Calculated properties

Task: estimate the GGA-PBEsol result for rhombohedral ZnSiN$_{2}$ in R3m (remark: doubtful).
Answer: static dielectric constant κ 10.7

Q: What does GGA-PBE give for tetragonal GaBP$_{2}$ in P$\bar{4}$m2 (remark: doubtful: it includes the strain energy of another functional's geometry)?
A: The ΔE$_{mix}$ vs. F$\bar{4}$3m BP and F$\bar{4}$3m GaP is 230.1 meV atom⁻¹.

Q: What does GGA-PBEsol give for NaSrAs in P-62m?
A: The V/N is 26.5 Å³/atom.
In experiments on it, the volume is 27.04 Å³/atom (diffraction).

Task: estimate the GGA-PBEsol result for B1 RbF.
Answer: G$_{VRH}$ 14.44 GPa, E$_{VRH}$ 37.16 GPa, elastic modulus C$_{11}$ 59.70 GPa, elastic modulus C$_{12}$ 13.65 GPa, elastic modulus C$_{44}$ 10.47 GPa and isotropic Poisson ratio (VRH) 0.286
In experiments on it, the shear modulus is 13 GPa (rocksalt), the Young's modulus is 33.35 GPa (NaCl structure, polycrystal, 298 K, Voigt-Reuss-Hill average of single-crystal constants, from single-crystal elastic constants), the C11 is 57 GPa (rock salt, single crystal), the C12 is 14.49 GPa (NaCl type, single crystal, 300 K), the C44 is 9.25 GPa (NaCl structure, single crystal, 298 K, adiabatic, ultrasonic) and the Poisson's ratio is 0.299 (rock salt, 295 K, Hill average of single-crystal constants, ultrasonic pulse).